NdNi2P2 (I4/mmm): theory against experiment

### Lattice constant c
| source | value | notes |
|---|---|---|
| PBEsol | 9.466 Å | calculated |
| experiment | 9.461 Å | - |

### Lattice constant a
| source | value | notes |
|---|---|---|
| PBEsol | 3.86 Å | calculated |
| experiment | 3.942 Å | - |